DFT results

- B7 C1 Mn2 Y2 (Pmc21, #26): r2SCAN meta-GGA theoretical density 5.43 g/cm^3, cohesive energy of the solid 6.05 eV atom⁻¹, total density of states (TDOS) at E_F 0.272 per eV per atom
- Co17Ag20GaGe3 (P-3): r2SCAN meta-GGA (remark: the magnetic order is undecided) total magnetic moment per atom 0.70 μB per atom
- C6 Cs3 Rb2 (C2221, #20): r2SCAN+rVV10 theoretical density 2.34 g/cm^3, energy above the convex hull of competing phases 55 meV atom⁻¹, cohesive energy of the solid 4.57 eV atom⁻¹, total density of states (TDOS) at E_F 0.50 per eV per atom
- Y2Th2UO10 (R-3m), (0001) surface: r2SCAN meta-GGA E_surf 0.88 J/m2
- Mo1 Nb5 Te4 (Cmmm, #65): r2SCAN+rVV10 total magnetic moment per atom 0.00 μB per atom
- H2 Li1 O4 P1 (C2, #5): the RPA on parting layers (on PBEsol's orbitals, with r2SCAN+D4's spacing and relaxation) RPA exfoliation energy 31.9 meV Å⁻²
- ScAlV2O6 (R3): HSE06 hybrid DFT theoretical min. direct gap 2.87 eV, theoretical density 4.48 g/cm^3, energy above the convex hull of competing phases 52 meV atom⁻¹
- Cr2 O11 Te4 (P21, #4): HSE06 hybrid DFT theoretical min. direct gap 3.78 eV, theoretical band-gap energy (incl. SOC) 3.69 eV
- Cs2 Cu1 Te4 V1 (Fddd, #70): HSE06 hybrid DFT theoretical min. direct gap 1.40 eV, theoretical band-gap energy (incl. SOC) 1.06 eV
- rutile HfO2 (P42/mnm, #136): r2SCAN meta-GGA volume 12.6 Å³/atom [expt.: HfO2 (P21/c): volume 11.53 Å³/atom (diffraction)]
- Au2 Mo1 Si5 W2 (Pmmn, #59), (001)-oriented surface: r2SCAN meta-GGA E_surf 1.15 J/m2
- K3W2Si2N8 (P-4), (101) surface: r2SCAN meta-GGA E_surf 0.91 J/m2
- Ba1 Pt5 Si1 (P4/mmm, #123): r2SCAN meta-GGA total magnetic moment per atom 0.00 μB per atom
- Ga2 Mg1 Se2 Te2 (P-3m1, #164): r2SCAN+rVV10 total magnetic moment per atom 0.00 μB per atom
- Bi3 S6 Sb1 (P21/m, #11): an optimally tuned hybrid (PBE-based) tuned amount of Fock exchange in the short range 18.6 %, Wannier spread Ω of the orbital used for tuning 3.10 Å²
- Cr1 La1 O4 Sr1 (I4mm, #107): r2SCAN+U volume 13.3 Å³/atom
- Zn12AuHf11O36 (P1), (010) surface: r2SCAN meta-GGA (remark: may be polar) E_surf 1.46 J/m2
- Mn1 Pd12 Zr3 (P4/mmm, #123): r2SCAN meta-GGA (remark: the magnetic order is undecided) highest magnetic moment on any atom 4.28 Bohr magnetons, μ_0M 0.00 T, absolute spin polarisation at the Fermi level 0.00 %, magnetic energy difference ΔE = E_other − E_FM (lowest-energy other order) -1 meV per magnetic atom
- HfTi12 (P63/m): r2SCAN meta-GGA total magnetic moment per atom 0.00 μB per atom
- O16 Rb9 Sc8 (Cmmm, #65): r2SCAN+rVV10 volume 19.9 Å³/atom
- Li2B3C2N (Cmcm): HSE06 hybrid DFT theoretical min. direct gap 2.07 eV
- Bi4 O13 Sr3 (R3m, #160): vdW-DF-cx theoretical density 6.53 g/cm^3, energy above the convex hull of competing phases 135 meV atom⁻¹, total density of states (TDOS) at E_F 0.25 per eV per atom
- C4 Nb3 Ta5 (P21/m, #11): r2SCAN meta-GGA theoretical density 12.27 g/cm^3, energy above the convex hull of competing phases 6 meV atom⁻¹, cohesive energy of the solid 8.12 eV atom⁻¹, total density of states (TDOS) at E_F 0.24 per eV per atom
- K2 O8 Rb1 Tm1 V2 (P-3m1, #164): r2SCAN meta-GGA theoretical density 4.09 g/cm^3, energy above the convex hull of competing phases -11 meV atom⁻¹
- Ag2 Cu2 I2 Te3 (P-3m1, #164), (10-11)-oriented surface: r2SCAN+rVV10 (remark: perhaps lowered by a distortion) E_surf 0.20 J/m2
- Ge1 Mg4 S2 (Fd-3m, #227), (311)-oriented surface: r2SCAN meta-GGA E_surf 0.44 J/m2
- Ba3 Cd4 O7 (C2/m, #12): r2SCAN meta-GGA total magnetic moment per atom 0.00 μB per atom
- Fe5 Pd3 (C2/m, #12): r2SCAN meta-GGA G 46 GPa, E 127 GPa
- Mg3 Pd4 Si1 (P4/mmm, #123): r2SCAN meta-GGA theoretical band-gap energy 0.00 eV
- Hf1 Ru2 Zr1 (Fm-3m, #225): r2SCAN meta-GGA mean surface energy of the equilibrium morphology 2.47 J/m2, Wulff area ratio A_{hkl}/A_total for the dominant form 52 %, flatness of the Wulff polyhedron 1, elongation of the Wulff polyhedron 1, sphericity (Wulff construction) 0.97, formation energy E_f of 5 nm NPs -0.463 eV atom⁻¹
- Ni1 S4 Th2 (P21, #4), neutral vacancy on the S sublattice (V_S): r2SCAN meta-GGA change in net magnetic moment per vacancy 0.00 Bohr magnetons
- Al1 Si5 Ta3 (C2, #5): r2SCAN meta-GGA K_0 188 GPa